First-principles data

Mo2Zn in P-3m1 was studied in r2SCAN, where its cell volume per atom equals 15.1 Å3/atom.
S4Sc2Zr in No. 65 was studied in HSE12s, where its cell volume per atom equals 19.5 Å3/atom.
Within HSE06, CoNi2Pd in No. 166 (remark: doubtful: the cells may be in different spin or electronic states, so their differences needn't come from the stated change) is found to have a cell volume per atom of 13.1 Å3/atom.
Within r2SCAN+D3(BJ), magnesium boronitride in No. 176 (pressurized to 6 GPa) is found to have a cell volume per atom of 9.5 Å3/atom. In experiments on Mg3BN3 (P63/mmc) at ambient pressure, the volume is 12.46 Å³/atom (diffraction).